Simulation summary

monoclinic GaBiSe (No. 11) by r2SCAN+rVV10 -> ΔHf -0.36 eV/atom
triclinic SiGe3S4Se4 (No. 1) by HSE06 -> ΔHf -0.41 eV/atom
AgSbSn (Amm2) by PBEsol -> ΔHf 0.06 eV/atom
orthorhombic Al3NP2 (No. 44) by vdW-DF2 -> ΔHf -0.96 eV/atom
cubic MgZrPdAg (No. 216) by HSE06 -> ΔHf -0.44 eV/atom
tetragonal RuPd2NiGe2 (No. 115) by SOGGA -> ΔHf -0.36 eV/atom
rhombohedral BaAgCuZn (No. 160) by AM05 -> ΔHf -0.07 eV/atom
rhombohedral Sn3MgSSe3 (No. 160) by PBEsol -> ΔHf -0.63 eV/atom
KBaBO3 (C2/m) by RPA@r2SCAN -> ΔHf -2.73 eV/atom
hexagonal SrAgSb (No. 194) by r2SCAN -> ΔHf -0.88 eV/atom
orthorhombic Zr5Ga (No. 65) by SOGGA11 -> ΔHf -0.20 eV/atom
monoclinic Pt2Cu3 (No. 12) by MACE-MPA-0 (machine-learned potential) -> ΔHf -0.12 eV/atom
SbAl3P4 (P3m1) by SG4 -> ΔHf -0.19 eV/atom
monoclinic Zn2Sn2P3Sb (No. 5) by PBEsol -> ΔHf -0.12 eV/atom
CrCo2 (P63/mmc) by PBEsol -> ΔHf 0.07 eV/atom
tetragonal Ga5P2AsSb2 (No. 119) by r2SCAN -> ΔHf -0.34 eV/atom
tetragonal AgAlSnTe4 (No. 82) by r2SCAN+rVV10 -> ΔHf -0.30 eV/atom
tetragonal Sc3Ir2Ga (No. 123) by LDA -> ΔHf -0.94 eV/atom
trigonal Co2AlSi2 (No. 164) by PBEsol -> ΔHf -0.62 eV/atom
SnSb4Te7 (P-3m1) by rVV10 -> ΔHf -0.15 eV/atom [experiment: formation enthalpy -202.4 kJ/mol (powder, 298 K, EMF of concentration cells)]
tetragonal SrAgIn2Ge (No. 107) by PBEsol -> ΔHf -0.38 eV/atom
cubic MgHfAgZn (No. 216) by PBEsol -> ΔHf -0.13 eV/atom
tetragonal CsAlF4 (No. 123) by PBEsol -> ΔHf -3.34 eV/atom
Cs2RbKS2 (P-4m2) by r2SCAN -> ΔHf -1.22 eV/atom